DFT results

formula	symmetry	system	experimental value	theory	remark	result
tetragonal Al3Ga2Hf	P-4m2	-	-	r2SCAN+SOC	-	density of electronic states g(E) within roughly 0.2 eV on either side of the Fermi level 0.338 states/eV per atom
orthorhombic CdBeSeTe	Pmm2	+1.5% (100) biaxial strain, out-of-plane dimension fixed	-	optPBE-vdW	-	strain energy 4.008 meV atom⁻¹; avg. in-plane stress (+ = tension) 1.711 GPa
delafossite copper indium oxide	-	-	volume = 13.60 Å³/atom (diffraction)	LDA+U	-	volume per atom 13.2 Å3/atom
ScV3Ru4	P4/mmm	-	-	AM05	doubtful: it includes the strain energy of another functional's geometry	E_f -0.28 eV per atom
trigonal Zr3SnSSe7	P3m1	-	-	rVV10	without LO-TO splitting	maximum zone-center phonon frequency (no LO-TO splitting) 292 cm^-1
trigonal HgCd5Se6	P31m	-	-	PET-OMat-S (machine-learned potential)	-	lattice thermal conductivity (κxx + κyy + κzz)/3 at 300 K 2.435 W/m-K; κL (⊥ c, 300 K) 2.340 W/m-K; lattice thermal conductivity in the c direction at 300 K 2.625 W/m-K; κl,avg (300 K, no isotope scattering) 2.453 W/m-K
tetragonal Bi2PbZn	I-42d	-	-	vdW-DF-cx	-	density of electronic states g(E) within roughly 0.2 eV on either side of the Fermi level 0.219 states/eV per atom
rhombohedral ZnBa2Si	R3m	-	-	LDA	-	E_f -0.30 eV per atom